* monoclinic GeO₄Si (No. 4): DFT-PBEsol (remark: doubtful) avg. NN distance rNN 1.678 Å, average distance from Ge to its 4 nearest neighbors 1.765 Å
* triclinic HfO₈Ti₂Zr (No. 1): PET-OMat-S (machine-learned potential) formation energy referenced to the Pc phases of ZrTiO₄ and HfTiO₄ 0.233 meV atom⁻¹
* tetragonal AgAl₃La (No. 107), (1 0 0) surface, t_film = 8.7 Å: r²SCAN+SOC E_vac − EF 4.0 eV
* Heusler Co₂MnSi (No. 225), (1 1 0) surface, t_film = 7.9 Å: DFT-PBEsol avg. NN distance rNN 2.350 Å, slab thickness between the outermost nuclei 6.116 Å, shortest interatomic distance 2.290 Å
* orthorhombic ClFOPb₂ (No. 67): DFT-PBE volume per atom 22 Å^3/atom; vs experiment: volume 20.61 Å³/atom (diffraction)
* trigonal In₄SSeTe₂ (No. 156), neutral vacancy on the In sublattice (site 1 of 4), relative to the pure elements, supercell of 32 atoms: DFT (LDA) (remark: doubtful: it includes the strain energy of another functional's geometry) formation energy E_f 2.6 eV
* orthorhombic O₄TaTi (No. 65), (0 1 0) surface, t_film = 10.1 Å: r²SCAN+rVV10 E_vac − EF 4.2 eV
* InGaN2 (P3m1), (11-20) surface, 8.4 Å film: HSE06@PBE calculated lowest direct bandgap 1.697 eV; vs experiment: In0.5Ga0.5N (alloy, wurtzite, P63mc): band gap 1.75 eV (film, 295 K, optical absorption)
* tetragonal Ge₂HfO₈Zr (No. 119): DFT-PBE formation energy from the elements -2.6 eV per atom
* RuRh5 (C2/m): PET-OMat-S (machine-learned potential) volume per atom 14 Å^3/atom
* orthorhombic AsNb₆P₅ (No. 44): DFT-PBEsol volume per atom 16 Å^3/atom
* tetragonal Cd₂HgTe₃ (No. 119), (1 0 0) surface, t_film = 4.7 Å: DFT-PBE E_surf 0.1 J m⁻²
* CoPd, (100)-oriented film, ~8 Å thick ({110} of the parent cubic lattice): DFT (LDA) E_vac − EF 4.9 eV
* LiSbTiSnO6 (R3): DFT-PBE static k value 74
* cubic BrNbSe (No. 216), (0 0 1) surface, t_film = 10.3 Å: PET-OMat-S (machine-learned potential) E_surf 0.1 J m⁻²
* trigonal AsIn₃Sb₂ (No. 164), substitutional P on the As site, on 1 of 4 sublattice sites: PET-OMAD-S (machine-learned potential) ΔE_sub 0.1 eV